Eu11Zn6As12 (C2/m): calculated and measured properties

Volume
- calculated, r2SCAN+rVV10: 23.87 Å³/atom
- expt.: 25.09 Å³/atom (200 K, diffraction)